First-principles data

TiSe in Pm-3m, No. 221 | GGA-PBE | volume 16 Å³ per atom; vs experimental value: TiSe (P63/mmc): volume 17.06 Å³/atom (diffraction)
Zr2Te3I in Pm, No. 6 | rev-vdW-DF2 | volume 30 Å³ per atom
Ta2Os5AlB2 in P4/mbm, No. 127 | GGA-PBE | volume 13 Å³ per atom
CsMn3Br6 in I4/mmm, No. 139 | r²SCAN+U+rVV10 | volume 33 Å³ per atom
TmNi4B4 in P42/n | GGA-PBE | volume 10 Å³ per atom
Mn3Ru3SiAs2 in P-62m, No. 189 | r²SCAN | volume 14 Å³ per atom
SrSb2 in P21/m, No. 11 | r²SCAN+rVV10 | volume 32 Å³ per atom
CePt5Pb in R-3 | r²SCAN | volume 19 Å³ per atom
CaAgVO4 in Fdd2 | r²SCAN+U | volume 14 Å³ per atom; vs experimental value: CaAgVO4 (Pnma): volume 13.83 Å³/atom (diffraction)
HgNiF5 in C2/c | r²SCAN+U | volume 13 Å³ per atom
Ta2WMo3P2 in C2 | GGA-PBEsol | volume 15 Å³ per atom
Lu3Pt5Be2Al4 in Immm | r²SCAN | volume 16 Å³ per atom
TlThF5 in C2/m, No. 12 | r²SCAN | volume 17 Å³ per atom
SrMnRuGe2 in P4/nmm | r²SCAN | volume 20 Å³ per atom
UCoSi2 in Cmcm, No. 63 | r²SCAN | volume 16 Å³ per atom
Li2CrCl4 in Cmmm, No. 65 | GGA-PBE | volume 21 Å³ per atom; vs experimental value: Li2CrCl4 (C2/c): volume 20.39 Å³/atom (diffraction)
Y2CdTe4 in Imma, No. 74 | r²SCAN+rVV10 | volume 33 Å³ per atom
Na5Mn6Sb4As2 in Cmm2, No. 35 | r²SCAN | volume 24 Å³ per atom
Li3BiSeI4 in P-3m1 | r²SCAN+D4 | volume 33 Å³ per atom
Mg4SiP4 in P-43m, No. 215 | r²SCAN | volume 21 Å³ per atom
Mg3Cd4Pb5 in P4/mmm | r²SCAN | volume 25 Å³ per atom
TlAgZn3Te5 in P1 | r²SCAN+rVV10 | volume 30 Å³ per atom
ScTaC in P3m1, No. 156 | rev-vdW-DF2 | volume 15 Å³ per atom
BaNiN in Pnma, No. 62 | r²SCAN | volume 20 Å³ per atom; vs experimental value: volume 19.89 Å³/atom (diffraction)
La2CuO4 in P4/nmm, No. 129 | r²SCAN | volume 14 Å³ per atom; vs experimental value: La2CuO4 (Cmce): volume 13.58 Å³/atom (diffraction)
BiMg2VO6 in Cmcm | r²SCAN+rVV10 | volume 13 Å³ per atom
cubic perovskite RbPbCl3 in Pm-3m, No. 221 | GGA-PBE | volume 37 Å³ per atom
Na2Ni2TeO6 in Pnma, No. 62 | r²SCAN+U | volume 12 Å³ per atom
ThMg2 in I4/mmm, No. 139 | r²SCAN | volume 26 Å³ per atom; vs experimental value: ThMg2 (Fd-3m): volume 26.23 Å³/atom (diffraction)
heideite (FeTi2S4) | r²SCAN | volume 17 Å³ per atom
BaMg2As2 in I4/mmm, No. 139 | r²SCAN+rVV10 | volume 26 Å³ per atom
K2NiO2 in I4/mmm, No. 139 | GGA-PBE | volume 21 Å³ per atom; vs experimental value: volume 20.06 Å³/atom (diffraction)